Computed values

Within optB88-vdW, LaPdGaZn [R3m] is found to have a volume of 21.3 Å³/atom.
Cd4SbAsI2 [I-4, No. 82] was studied in r2SCAN+SOC, where its volume equals 36.0 Å³/atom.
Within DFT-PBEsol, TaNi6Cd [P4/mmm, No. 123] is found to have a volume of 12.1 Å³/atom.
Within MACE-MPA-0 (machine-learned potential), Ag2Al2Se2TeS [P1, No. 1] is found to have a volume of 25.9 Å³/atom.
V2Ni2PtPd [Pmm2, No. 25] (ε_biax = -0.5% in the (100) plane) was studied in OFR2, where its volume equals 12.6 Å³/atom.
Within DFT-PBEsol, Ba6Se3TeS2 [C2/m, No. 12] (ε_biax = -3% in the (001) plane) is found to have a volume of 33.7 Å³/atom.
Within PET-OMat-S (machine-learned potential), WCoPt [Imm2, No. 44] (-1% axial strain in the [010] direction) is found to have a volume of 13.9 Å³/atom.
Within DFT-r2SCAN, Ga3AlBN5 [R3m, No. 160] is found to have a volume of 10.1 Å³/atom.
Within PET-MAD-S 1.6+D3(BJ) (machine-learned potential), cesium tetrafluoroaluminate (CsAlF4) [P4/mmm, No. 123] is found to have a volume of 14.8 Å³/atom. As measured, CsAlF4 (P-62m) has a volume of 16.12 Å³/atom (diffraction).
SnGeO4 [I-4m2, No. 119] (ε_biax = +2% in the (001) plane) was studied in SCAN+rVV10, where its volume equals 12.2 Å³/atom.
Within DFT-PBEsol, AuAgSn [Imm2, No. 44] is found to have a volume of 20.9 Å³/atom.
Within SOGGA, 2H-gallium arsenide is found to have a volume of 22.4 Å³/atom. Experiment gives GaAs (F-43m) a volume of 22.59 Å³/atom (diffraction).
Within PET-OMat-S (machine-learned potential), Ni5In [Cmmm] is found to have a volume of 12.2 Å³/atom.
Within B3PW91, LuNbAl4 [F-43m, No. 216] is found to have a volume of 17.3 Å³/atom.
Sr2Bi2O2S3 [C2/m, No. 12] was studied in DFT-HSE06, where its volume equals 22.9 Å³/atom.
Within DFT-PBEsol, Cd2SnGeP4 [I-4, No. 82] is found to have a volume of 23.6 Å³/atom.